When triclinic TiZnO3 (P-1) (+2% (001) biaxial strain) is calculated with DFT (PBEsol), the ε(0) is 26.6. In the lab, unstrained TiZnO3 (ilmenite, R-3) shows a static permittivity of 21 (ceramic, microwave, about 10 GHz).
We ran DFT (r2SCAN) on Ca2Hf3O8 (C2/m) and found that its ε(0) is 14.5.
When Ba2GaNbO6 (Fm-3m) (-3% biaxial strain in the (111) plane) is calculated with r2SCAN+D3(BJ)-ATM, the ε(0) is 24.2.
When monoclinic Zn3CdSe2STe (Cm) is calculated with DFT (PBEsol) (remark: doubtful), the ε(0) is 11.0.
We ran DFT (PBEsol) on Cs2Li2SeTe (P4mm) and found that its ε(0) is 9.3.
When cubic ZrO2 is calculated with DFT (r2SCAN), the ε(0) is 39.7. Experiment gives it a static permittivity of 27.2 (cubic).
We ran DFT (PBEsol) on CsKTe (R-3m) and found that its ε(0) is 6.3.
We ran DFT (PBEsol) on rhombohedral WTl6O12 (R-3) (at the lattice parameters of Sc6WO12) (remark: doubtful) and found that its ε(0) is 27.6.
We ran DFT (PBEsol) on tetragonal RbClF (I4/mmm) and found that its ε(0) is 8.5.
We ran r2SCAN+D3(BJ)-ATM on Sc2Hf2O7 (C2/m) and found that its ε(0) is 14.0.
When monoclinic Ag2CsCl2I (P21/m) is calculated with DFT (PBEsol), the ε(0) is 7.5.
When wurtzite-derived Zn2PN3 (+2% (010) biaxial strain) is calculated with DFT (r2SCAN), the ε(0) is 11.0.
When orthorhombic InBiZnS4 (Imma) is calculated with DFT (PBEsol) (remark: doubtful), the ε(0) is 19.0.
We ran DFT (r2SCAN) on cubic RuLuNaH6 (F-43m) (+4.5% shear, axes [110] and [001]) and found that its ε(0) is 12.5.
We ran DFT (r2SCAN) on hexagonal Sr3BAsO3 (P63/mmc) and found that its ε(0) is 11.5.
We ran DFT (PBEsol) on orthorhombic ZnCdBe2Se4 (Amm2) and found that its ε(0) is 9.6.
When monoclinic PbCaSr2Te4 (P2/m) (uniaxially strained by +0.5% along [001]) is calculated with DFT (r2SCAN), the ε(0) is 17.5.
We ran DFT (PBEsol) on monoclinic K4SiCN4 (C2/m) (remark: doubtful) and found that its ε(0) is 8.3.
We ran DFT (r2SCAN) on 2H delafossite CuYO2 (-0.5% (0001) biaxial strain) and found that its ε(0) is 10.2.
When tetragonal BiMgBaF (P4/nmm) (-2% (001) biaxial strain) is calculated with r2SCAN+D3(BJ), the ε(0) is 13.9.
When orthorhombic Ti2Ba3O7 (Fmm2) (at p = 7.5 GPa) is calculated with DFT (PBEsol), the ε(0) is 121.5.
When NaAgPtH6 (P312) is calculated with DFT (PBEsol), the ε(0) is 15.9.
When monoclinic In2SrI4 (C2/m) (at p = 1 GPa) is calculated with DFT (PBEsol), the ε(0) is 14.5.
We ran DFT (r2SCAN) on Mg2Zn4S5Se (P3m1) and found that its ε(0) is 8.0.
When hexagonal ZnRbP (P63/mmc) is calculated with DFT (PBEsol) (remark: doubtful), the ε(0) is 12.4.
When cubic AlYF6 (Fm-3m) (+1.5% (001) biaxial strain) is calculated with BLYP, the ε(0) is 5.8.
We ran DFT (r2SCAN) on tetragonal GaInLi2Se4 (I-4) (uniaxially strained by +3% along [001]) and found that its ε(0) is 8.3.
When trigonal ZnS (P3m1) (+1.8% shear, axes [0001] and [1-100]) is calculated with DFT (PBEsol), the ε(0) is 8.9. When unstrained ZnS (F-43m) is measured, the static permittivity is 8.9 (300 K, oscillator fit to infrared reflectivity).
We ran DFT (r2SCAN) on orthorhombic Ca3BrCl5 (Amm2) and found that its ε(0) is 10.5.
When InGa5ScN7 (R3m) is calculated with DFT (PBEsol) (remark: doubtful), the ε(0) is 11.8.
We ran DFT (PBEsol) on monoclinic ZrLi2AgNaO4 (Cm) and found that its ε(0) is 14.5.
When cubic Rb2SCl6 (Fm-3m) (uniaxially strained by +1% along [111]) is calculated with DFT (PBEsol), the ε(0) is 8.4.